With GGA-PBEsol, we obtain for the (100) surface of BaAg2GaGe [P4/nmm] (9.1 Å film) a density of states within about 0.2 eV of the Fermi level of 0.607 states/eV per atom. With GGA-PBEsol, we obtain for a neutral vacant indium site (Va_In) (next to 1 Ge and 2 In) in Ba3 Ge2 In4 [#12] (27-atom cell, chemical potentials of the pure elements) a formation energy of 1.2 eV. Calculations on a (010)-oriented surface of Al3 As3 In1 Sb1 [#8] (4.2 Å thick film) with HSE06 yield an electron affinity of 3.5 eV. With OFR2, we obtain for a neutral vacant hafnium site (Va_Hf) (site 3 of 3) in Hf5 Te8 [#12] (supercell of 26 atoms, under hafnium-rich conditions) (remark: doubtful: it includes the strain energy of another functional's geometry) a formation energy of 1.6 eV. Calculations on a (11-20) film of KYbS2 (about 8 Å thick, with Cs for the outermost K) with GGA-PBEsol (remark: 4f levels left out) yield an electron affinity of 1.9 eV. With rVV10, we obtain for ZnTe [R-3m] a volume of 29 Å³/atom. When ZnTe (F-43m) is measured, the volume is 28.22 Å³/atom (diffraction). With GGA-PBEsol, we obtain for substitutional antimony on the selenium site (Sb_Se) in a sheet of Se6 V1 Zr2 (1 in every 24 substituted) (remark: doubtful) a work function of 5.3 eV. Calculations on the (110) surface of V3Ag2 [I4/mmm] (8.5 Å film) with HISS yield a density of states within about 0.2 eV of the Fermi level of 0.494 states/eV per atom. Calculations on a (112̄0)-oriented surface of As2 La1 Pt2 Sr1 [#164] (4.3 Å thick film) with AM05 (remark: doubtful) yield a work function of 3.3 eV. With HSE06, we obtain for the (100) surface of Ta3W2Mo [P2/m] (5.6 Å film) a work function of 3.9 eV. Calculations on Pu1 Rh3 [#221] with GGA-PBEsol yield a density of states within about 0.4 eV of the Fermi level of 3.494 states/eV per atom. With GAM, we obtain for a (100) thin film of Ge1 Zr2 (approx. thickness 8 Å, Sn instead of the outermost Ge) a density of states within about 0.2 eV of the Fermi level of 1.173 states/eV per atom. With SevenNet-0 (machine-learned potential), we obtain for Fe1 Ge2 Mn2 N2 V3 [#42] a volume of 11 Å³/atom. With r²SCAN, we obtain for a (010)-oriented surface of wolframite-type NiWO₄ (5.6 Å thick film) (remark: not the ground state) a magnetic moment of 0.3 μB/atom. Calculations on substitutional gallium on the manganese site (Ga_Mn) in Ca1 F6 Mn1 [#225] (1 in every 4 substituted) with PBEsol+SOC (remark: doubtful: the moment doesn't fit the electron count, so bands are partly filled on this k-mesh) yield a net spin moment of the cell of 8.701 μB, a largest spin moment on one atom of 2.495 μB and a largest orbital moment on one atom, in size of 0.081 μB. With LDA, we obtain for Cu1 La1 Ni1 Y1 [#216] a density of states within about 0.2 eV of the Fermi level of 0.804 states/eV per atom and a mean Fermi velocity of 3.790 10⁵ m/s.